{"compound": "SnGe2Si2", "space_group": "Cm, no. 8", "method": "r2SCAN", "remark": "without LO-TO splitting", "top zone-centre optical mode [cm^-1]": 465}
{"compound": "CsMgN3O6", "space_group": "R3", "method": "MACE-MPA-0 (machine-learned potential)", "remark": "without LO-TO splitting", "top zone-centre optical mode [cm^-1]": 1404}
{"compound": "Na2LiRhCl6", "space_group": "R3", "system": "+1.6% uniaxial strain along [0001]", "method": "PBEsol", "remark": "without LO-TO splitting", "top zone-centre optical mode [cm^-1]": 331}
{"compound": "BaZnO2", "space_group": "P3121, no. 152", "method": "PBEsol", "remark": "without LO-TO splitting", "top zone-centre optical mode [cm^-1]": 616}
{"compound": "BaAsF", "space_group": "Cmcm, no. 63", "system": "+1% biaxial strain parallel to (001)", "method": "PET-MAD-S 1.6 (machine-learned potential)", "remark": "without LO-TO splitting", "top zone-centre optical mode [cm^-1]": 237}
{"compound": "Hg3BiClI2", "space_group": "Pm, no. 6", "method": "PBEsol+SOC", "remark": "without LO-TO splitting", "top zone-centre optical mode [cm^-1]": 198}
{"compound": "Ca3W2N6", "space_group": "I4/mmm, no. 139", "system": "-1.2% biaxial strain parallel to (001)", "method": "PBEsol", "remark": "without LO-TO splitting", "top zone-centre optical mode [cm^-1]": 913}
{"compound": "Pd3PtAg2S6", "space_group": "P-3m1, no. 164", "system": "P = 16 GPa", "method": "WC", "remark": "without LO-TO splitting", "top zone-centre optical mode [cm^-1]": 392}
{"compound": "L12 ZrRh3", "space_group": "Pm-3m", "method": "r2SCAN", "remark": "without LO-TO splitting", "top zone-centre optical mode [cm^-1]": 210}
{"compound": "r-BN", "space_group": "R3m", "system": "-1% uniaxial strain along [11-20]", "method": "r2SCAN+rVV10", "remark": "without LO-TO splitting", "top zone-centre optical mode [cm^-1]": 1393, "experimental value": "unstrained BN (rhombohedral, ABC stacking, R3m): highest zone-centre phonon 1366 cm⁻¹ (powder, Raman spectroscopy)"}
{"compound": "infinite-layer SrCuO2", "space_group": "P4/mmm, no. 123", "method": "SOGGA", "remark": "without LO-TO splitting", "top zone-centre optical mode [cm^-1]": 525, "experimental value": "SrCuO2 (Cmcm): highest zone-centre phonon 580 cm⁻¹ (single crystal, polarized far-infrared reflectivity fit)"}
{"compound": "Ca3SSe2", "space_group": "Immm", "method": "PET-OMAD-S (machine-learned potential)", "remark": "without LO-TO splitting", "top zone-centre optical mode [cm^-1]": 227}
{"compound": "magnetite (Fe3O4)", "space_group": "Fd-3m, no. 227", "system": "uniaxial strain ε = +3% along [001]", "method": "SevenNet-0 (machine-learned potential)", "remark": "without LO-TO splitting", "top zone-centre optical mode [cm^-1]": 557, "experimental value": "unstrained Fe3O4 (magnetite, Fd-3m): highest zone-centre phonon 668 cm⁻¹ (single crystal, A1g, highest of the Raman-active modes, polarized Raman)"}
{"compound": "LaAgCdSb2", "space_group": "P3m1", "system": "+3% shear strain between [11-20] and [1-100]", "method": "r2SCAN", "remark": "without LO-TO splitting", "top zone-centre optical mode [cm^-1]": 143}
{"compound": "Ta2Se3", "space_group": "P21/m", "system": "-3% biaxial strain in the (010) plane", "method": "r2SCAN", "remark": "without LO-TO splitting", "top zone-centre optical mode [cm^-1]": 287}
{"compound": "RbReCl6", "space_group": "R-3", "system": "+1% biaxial strain in the (10-10) plane, other dimensions held", "method": "PBEsol", "remark": "without LO-TO splitting", "top zone-centre optical mode [cm^-1]": 372}
{"compound": "YRuIr", "space_group": "Imma, no. 74", "system": "-1.5% biaxial strain parallel to (001)", "method": "PET-OMAD-S (machine-learned potential)", "remark": "without LO-TO splitting", "top zone-centre optical mode [cm^-1]": 252}
{"compound": "WPtS3Te", "space_group": "P3m1", "system": "on the lattice of VPtS3Te", "method": "rVV10", "remark": "without LO-TO splitting", "top zone-centre optical mode [cm^-1]": 321}
{"compound": "NiPtAg2O4", "space_group": "P2/m, no. 10", "system": "uniaxial strain ε = -3% along [010]", "method": "PBEsol", "remark": "without LO-TO splitting", "top zone-centre optical mode [cm^-1]": 653}
{"compound": "In3BP3As", "space_group": "Amm2", "method": "PBEsol", "remark": "without LO-TO splitting", "top zone-centre optical mode [cm^-1]": 603}
{"compound": "AlSnO3", "space_group": "P-31m, no. 162", "method": "PBEsol", "remark": "without LO-TO splitting", "top zone-centre optical mode [cm^-1]": 738}
{"compound": "Sc2TeS", "space_group": "R3m, no. 160", "method": "PBEsol", "remark": "without LO-TO splitting", "top zone-centre optical mode [cm^-1]": 349}
{"compound": "HfNbV2C4", "space_group": "P2/m, no. 10", "method": "PET-OMat-S (machine-learned potential)", "remark": "without LO-TO splitting", "top zone-centre optical mode [cm^-1]": 689}
{"compound": "CsVTe3", "space_group": "C2221, no. 20", "method": "PBEsol", "remark": "without LO-TO splitting", "top zone-centre optical mode [cm^-1]": 311}